PBE gives the (010) surface of Ni2PI [Cm] (3.7 Å film) an average distance from each atom to its closest neighbor of 2.216 Å, a distance between the top and bottom atomic planes of the slab of 2.864 Å and a minimum interatomic distance of 2.119 Å.
PBE gives monoclinic Ba2MnO3 [C2/c] (remark: not the ground state) a lattice constant a of 5.948 Å, a cell parameter along the b axis of 11.57 Å, a unit-cell parameter c of 12.70 Å and a β (conventional cell) of 93.21 degrees.
PBEsol gives monoclinic SnGeBi2Sb2Te8 [C2/m] an electronic DOS in a window of about ±0.4 eV centered on the Fermi energy of 0.449 states/eV per atom.
SevenNet-l3i5 (machine-learned potential) gives a (001) slab of arsenopyrite-type RuSbTe (12.1 Å thin film) an E_surf of 0.7 J/m^2.
r2SCAN predicts that a (001) slab of orthorhombic ZrSi2 [Cmcm] (7.3 Å thin film) (remark: doubtful) has an electronic DOS in a window of about ±0.2 eV centered on the Fermi energy of 0.357 states/eV per atom.
PBE predicts that hexagonal diamond Sn [P63/mmc] (remark: doubtful) has an electronic DOS in a window of about ±0.2 eV centered on the Fermi energy of 0.044 states/eV per atom.
PBEsol gives a neutral O vacancy in anatase TiO2 [I41/amd] (30-atom cell, O-rich) a formation enthalpy of 5.0 eV.
PBE+D3(BJ) gives monoclinic ordered SnS0.5Se1.5 [C2/m] a lattice constant a of 24.75 Å, a cell parameter along the b axis of 3.800 Å, a unit-cell parameter c of 6.573 Å, a density ρ of 5.641 g cm⁻³, an average distance from each atom to its closest neighbor of 2.680 Å and a β (conventional cell) of 105.3 degrees.
LDA predicts that trigonal InGa2As2Sb [P3m1] (remark: doubtful) has an electronic DOS in a window of about ±0.2 eV centered on the Fermi energy of 0.031 states/eV per atom.
LDA predicts that a sheet of CaMg2I6 [C2/m] (1 layer) has a CBM depth below vacuum of 3.3 eV.
PBEsol predicts that a (100) slab of orthorhombic MgHg3ZnTe5 [Imm2] (4.5 Å thin film) has an ionisation energy of 5.2 eV.
LDA predicts that rocksalt LiCl has a formation enthalpy of -2.0 eV per atom. When it is measured, the formation enthalpy is -408.27 kJ/mol (powder, 298.15 K, solution calorimetry).
PBE predicts that a neutral C vacancy in Si3CGe2 [P3m1] (24-atom cell) has an electronic DOS in a window of about ±0.4 eV centered on the Fermi energy of 0.201 states/eV per atom.
PET-OMat-S (machine-learned potential) predicts that Ta2WPtGe4 [Pm] has a max. Γ phonon freq. (computed cell) of 264.9 cm^-1.
PBE predicts that trigonal In3PAsSb [P3m1] has a min. optical phonon freq. at Γ (imag. as negative) of 33.78 cm^-1.
PBE0@PBE predicts that a (001) film of GeO2 (about 11 Å thick) has a calculated direct gap E_g,dir of 4.642 eV.
PBEsol predicts that a (110) slab of zircon-type LuVO4 [I41/amd] (9.9 Å thin film) has a calculated band gap of 2.7 eV. In the lab, bulk LuVO4 (I41/amd) shows a band gap of 3.8 eV (single crystal).
PBEsol predicts that tetragonal InB2P2As [I-4m2] has a lattice constant a of 3.488 Å and a unit-cell parameter c of 15.91 Å.
PBE gives cubic Zr4Co4Bi3Sb [P-43m] a bulk modulus B_0 of 124 GPa.
HSE06 gives the (11-20) surface of CuInTe2 [P3m1] (8.8 Å film) a calculated band gap of 0.9 eV. In experiments on bulk CuInTe2 (I-42d), the band gap is 0.95 eV.
r2SCAN+rVV10 predicts that the neutral point defect V_Te (site 2 of 2) in trigonal W2SSeTe2 [P3m1] (24 atoms per supercell, pure elements as reference) has a formation enthalpy of 2.0 eV.
PBE predicts that tetragonal TiCuAl4 [P4/nmm] has a lattice constant a of 4.020 Å and a unit-cell parameter c of 13.56 Å.
PBE gives the (11-20) surface of InAlSb2 [P3m1] (9.1 Å film) an ionisation energy of 4.9 eV.
LDA gives cubic Pd3In [Pm-3m] a cell volume per atom of 15 Å3/atom.
LDA predicts that Cd3PbSn2S6 [Pm] (remark: doubtful: it includes the strain energy of another functional's geometry) has an energy relative to the composition-weighted average of Pb2SnS3 and Cd2SnS3 in their P21/m forms of 22.04 meV atom⁻¹.
PBEsol predicts that a (100) slab of tetragonal MnCoAs [P4/nmm] (9.0 Å thin film) has a largest on-site spin moment of 3.348 Bohr magnetons.
PBE+SOC gives a (100)-cut slab of ordered W0.6Mo0.4 (around 13 Å thick, {211} surface in the parent cubic setting) a work function Φ of 4.3 eV.
HSE06@PBE predicts that a neutral rubidium-on-potassium antisite defect in KRb₂Au₃Sb₂ [R3̄m] (32-atom supercell) has a calculated maximum bandgap in the neighbourhood of the Fermi energy of 1.557 eV and a calculated E_LUMO − E_HOMO of 1.557 eV.
PBEsol predicts that YAlO3 [R-3c] (remark: doubtful: the cell is unstable against strain in DFT) has a single-crystal elastic constant C11 of 133.0 GPa, a single-crystal elastic constant C12 of 415.3 GPa, a single-crystal elastic constant C13 of 95.65 GPa, a single-crystal elastic constant C33 of 371.2 GPa and a single-crystal elastic constant C44 of 107.7 GPa.
PBEsol gives a (010) slab of marcasite FeS2 [Pnnm] (13.5 Å thin film) (remark: doubtful) a calculated direct gap E_g,dir of 0.339 eV.
PBE predicts that In substituting for Na in NaAg2 [Fd-3m] (1 in 8) has a lattice constant a of 8.003 Å, a mean distance between the dopant and its 16 nearest neighbours of 3.341 Å and a per-atom volume change ΔV/V_0 of -0.572 %.
HSE06@PBE gives the (100) surface of InGaAl2N4 [I-4] (9.2 Å film) a CBM depth below vacuum of 4.1 eV.